Simulation summary

formula & symmetry & case & observed & theory & remark & result \\
\hline
Co$_{6}$Hf$_{3}$B$_{3}$Si$_{2}$Ge & Fmm2, No. 42 & -2.25% (001) biaxial strain & - & DFT-PBEsol & - & density of states within about 0.4 eV of the Fermi level 0.537 states/eV per atom; energy relative to the unstrained cell 15.38 meV/atom; mean in-plane stress, positive in tension -9.696 GPa \\
NbMo11 & Immm & - & - & MACE-MPA-0 (machine-learned potential) & - & lowest optical phonon at the zone centre (negative if imaginary) 138.7 cm⁻¹ \\
AlBN$_{2}$ & P3m1, No. 156 & - & - & DFT-PBEsol & without LO-TO splitting & highest zone-center phonon 1019 cm-1 \\
AlCuAu$_{2}$Te$_{4}$ & Aem2, No. 39 & under 1.5 GPa & - & DFT (r2SCAN) & - & longest distance from Cu to its first shell of neighbours 2.537 Å; change in volume -2.389 % \\
BaEuAg2Cu2Ge4 & C222 & +2% uniaxial strain along [001], other dimensions held & - & hybrid DFT (HSE06) & - & magnetic moment 0.7 μB/atom \\
Ir4Sb4TeS3 & R3 & on the lattice of Ir4Bi4TeS3 & - & DFT (r2SCAN) & - & hole mass (harmonic mean over directions) 0.493 m_e; median energy of the optical transitions 3.484 eV \\
U2PdC2 & I4/mmm & - & - & DFT (LDA) & - & formation energy -0.1 eV/atom \\
Pt$_{6}$NiRu & I4/mmm, No. 139 & - & - & rSCAN & - & calculated band gap 0.0 eV \\
RbCsTeSe & P3m1, No. 156 & - & - & DFT (r2SCAN) & - & hole mass (harmonic mean over directions) 1.839 m_e \\
ZrS2 & - & sheet, on the lattice of SnS2 & - & DFT-PBEsol & - & hole mass (harmonic mean over directions) 0.246 m_e \\
Al$_{4}$Ni$_{2}$PtHf & R3m, No. 160 & - & - & DFT-PBEsol & - & volume 14 Å³/atom \\
rhombohedral Cr$_{2}$Se$_{3}$ & R$\bar{3}$, No. 148 & (0001) in-plane biaxial strain of -3%, no out-of-plane cell relaxation & unstrained Cr2Se3 (R-3): ordered moment = 2.6 μB (for Cr, 6.5 K, quoted from the magnetic structure study of Adachi et al.) & optB86b-vdW & - & density of states within about 0.2 eV of the Fermi level 0.388 states/eV per atom; spin polarisation near the Fermi level 37.32 %; largest spin moment on one atom 2.875 μB \\